First-principles data

Y2C3 [I-43d] (-1% uniaxial strain along [110]) was studied in r²SCAN, where its electronic density of states near the Fermi level (within about 0.4 eV) equals 0.298 states/eV per atom, its strain energy equals -1.267 meV per atom and its uniaxial normal stress (compression negative) equals -1.112 GPa.
beta-FeB [Pnma] was studied in v2-sregTM, where its electronic density of states near the Fermi level (within about 0.4 eV) equals 0.725 states/eV per atom, its electron spin polarization in an energy window around EF equals -55.09 % and its maximum local spin moment equals 1.293 μB. In the lab, it shows an ordered moment of 1.1 μB (for Fe, 4 K, magnetisation).
Within r2SCAN-L, Fe2Pd6Au [Fmmm] (spins alternating (010) planes) is found to have an electronic density of states near the Fermi level (within about 0.4 eV) of 0.788 states/eV per atom and a maximum local spin moment of 3.180 μB.
Ag3SiTe4 [Pmn2_1] was studied in LDA, where its electronic density of states near the Fermi level (within about 0.4 eV) equals 0.538 states/eV per atom.
Sc8SnGe3N2 [Amm2] was studied in r²SCAN, where its electronic density of states near the Fermi level (within about 0.4 eV) equals 0.650 states/eV per atom.
4Hc-TaSe2 (shear strain of +2.25% between the [11-20] and [0001] directions) was studied in optB88-vdW, where its electronic density of states near the Fermi level (within about 0.4 eV) equals 0.688 states/eV per atom.
Within optB88-vdW, C6H10Te6 [C2] (at 6 GPa) is found to have an electronic density of states near the Fermi level (within about 0.4 eV) of 0.169 states/eV per atom.
Within SCAN, Hg3SnTe3S [Cm] is found to have an electronic density of states near the Fermi level (within about 0.4 eV) of 0.296 states/eV per atom.
CoNi4Si10 [C2/m] (-2% uniaxial strain along [001]) was studied in GGA-PBEsol, where its electronic density of states near the Fermi level (within about 0.4 eV) equals 0.233 states/eV per atom, its strain energy equals 4.495 meV per atom and its uniaxial normal stress (compression negative) equals -5.495 GPa.
La2NiSi3 [P-62m] was studied in GGA-PBEsol, where its electronic density of states near the Fermi level (within about 0.4 eV) equals 0.481 states/eV per atom.
TaCo5 [Cmmm] (magnetic moments reversed on every other (100) plane) was studied in r²SCAN, where its electronic density of states near the Fermi level (within about 0.4 eV) equals 1.204 states/eV per atom and its maximum local spin moment equals 1.191 μB.
Within r²SCAN, Ti2VCN2 [I4mm] (at 8 GPa) is found to have an electronic density of states near the Fermi level (within about 0.4 eV) of 0.459 states/eV per atom.
Within r²SCAN, sigma-phase Ta2Al is found to have an electronic density of states near the Fermi level (within about 0.4 eV) of 0.575 states/eV per atom.
Ni8CuRhAl10 [I4/mmm] (+3% (001) biaxial strain) was studied in r²SCAN, where its electronic density of states near the Fermi level (within about 0.4 eV) equals 0.409 states/eV per atom, its strain energy equals 11.89 meV per atom and its average in-plane stress (tensile positive) equals 5.298 GPa.
Within SOGGA11, Chevrel-phase UMo6S8 (+3% (10-10) biaxial strain) is found to have an electronic density of states near the Fermi level (within about 0.4 eV) of 0.510 states/eV per atom, an electron spin polarization in an energy window around EF of 68.37 % and a maximum local spin moment of 2.177 μB.
VMoWReSe8 [Pmm2] was studied in SCAN, where its electronic density of states near the Fermi level (within about 0.4 eV) equals 0.404 states/eV per atom.